Co₃P (space group Cmcm, #63) / r2SCAN / average volume per atom 10.4 Å3/atom
MgSiF₆ (space group R-3, #148) / HSE06 / theoretical Eg (direct) 10.42 eV
TeSe₂ (space group P-3m1, #164) / r2SCAN+D4 / theoretical monolayer Eg,dir − Eg 0.55 eV / ionisation energy of a free-standing layer 5.73 eV / vacuum level difference across the freestanding monolayer 0.00 eV / theoretical ΔEg (free-standing 1L − bulk) 0.47 eV / 2D magnetization M2D of a freestanding layer 0 μB per nm²
Tl₃GaF₆ (space group P2₁/c, #14) / PBE / magnetic moment 0.00 Bohr magnetons per atom
AgPb₂SbTe₄ (space group Cmmm, #65) / PBE / crystallographic density Dx 7.42 g/cm³ / E_compound − E_competing phases 51 meV per atom / E_coh 2.80 eV atom⁻¹ / DOS at the Fermi level 0.04 per eV per atom
AlSeBr (space group Pnnm, #58) / HSE06+D3 / theoretical electronic band gap 4.05 eV
Li₄Ga₃H₁₂(BH₄) (space group Cm, #8) / r2SCAN / average volume per atom 10.5 Å3/atom
YOF (space group I-4m2, #119) / QSGW with the vertex / QP energy gap at the vertex-corrected QSGW level 6.96 eV / lowest direct QP bandgap (QSGW incl. vertex correction) 7.34 eV [lab value: YOF (R-3m): band gap = 7.2 eV (powder)]